DFT results

Ru-Mo-Ni-Al compound Ru₂MoNiAl₄ [P4mm, #99] by PET-OMat-S (machine-learned potential) -> ΔH_f -0.49 eV per atom
tin monosulfide [P2₁/m, #11] by TM (remark: doubtful: it includes the strain energy of another functional's geometry) -> ΔH_f -0.56 eV per atom; vs experiment: SnS (Pnma): formation enthalpy -100 kJ/mol (298 K)
Sr₄In₂Au₆Sn₃Ge₅ [Fmm2, #42] by PET-MAD-S 1.6 (machine-learned potential) -> ΔH_f -0.51 eV per atom
V-Rh-Pt compound V₄RhPt [F-43m, #216] by PET-OMat-S (machine-learned potential) -> ΔH_f -0.26 eV per atom
In₄Al₃N₇ (indium aluminum nitride) [R3m, #160] by r²SCAN+rVV10 (remark: doubtful: it includes the strain energy of another functional's geometry) -> ΔH_f -0.51 eV per atom
ScBiH2ClI3 [P3m1] by r²SCAN+D3(BJ) -> ΔH_f -0.89 eV per atom
Cd₂Pb₃S₃Se₂ [Imm2, #44] by r2SCAN -> ΔH_f -0.54 eV per atom
NbNiNO [P4/nmm, #129] by BEEF-vdW -> ΔH_f -0.68 eV per atom
Hf₃Ta₂RuN₆ (hafnium tantalum ruthenium nitride) [P3m1, #156] by TM (remark: doubtful: it includes the strain energy of another functional's geometry) -> ΔH_f -1.12 eV per atom
Pt-Cu compound PtCu₃ [Pmm2, #25] by RPA@r²SCAN -> ΔH_f -0.12 eV per atom; vs experiment: PtCu3 (Pm-3m): formation enthalpy -43.19 kJ/mol (powder, direct synthesis calorimetry)
GaAl2P3 [P3m1] by HSE06 -> ΔH_f -0.66 eV per atom
Ag-Pt-Zn compound AgPt₄Zn₃ [I4/mmm, #139] by MACE-MPA-0 (machine-learned potential) -> ΔH_f -0.42 eV per atom
Ir-Cu-Al compound IrCuAl₂ [Cmme, #67] by r²SCAN+rVV10 -> ΔH_f -0.71 eV per atom
RbNa5As2 [Immm] by MACE-MPA-0 (machine-learned potential) -> ΔH_f -0.36 eV per atom
Co-Ru-Ni compound CoRuNi₁₆ [C2/m, #12] by PBEsol -> ΔH_f 0.02 eV per atom
RuCo₂IrRh₂Al₆ [Fmm2, #42] by MACE-MPA-0 (machine-learned potential) -> ΔH_f -0.84 eV per atom
Sr₂La₂ZnW₂O₁₂ [R-3, #148] by r2SCAN -> ΔH_f -3.01 eV per atom
B₂Al₄P₃Sb₃ [P-4m2, #115] by PET-MAD-S 1.6+D3(BJ) (machine-learned potential) -> ΔH_f -0.07 eV per atom
Li5PTe [P4/mmm] by r2SCAN -> ΔH_f -0.90 eV per atom
UAgSb₂ (uranium silver antimonide) [P4/nmm, #129] by PBEsol -> ΔH_f -0.17 eV per atom
CrS2 [P-3m1] by SevenNet-l3i5 (machine-learned potential) (remark: doubtful: it includes the strain energy of another functional's geometry) -> ΔH_f -0.54 eV per atom
Cd₃SbI₃ [Pm, #6] by r2SCAN -> ΔH_f -0.61 eV per atom
ordered In₀.₈Ga₀.₂Sb [I-4, #82] by r2SCAN -> ΔH_f -0.24 eV per atom
Cu₆PbWSe₈ (copper lead tungsten selenide) [F-43m, #216] by PET-OMAD-S (machine-learned potential) -> ΔH_f -0.24 eV per atom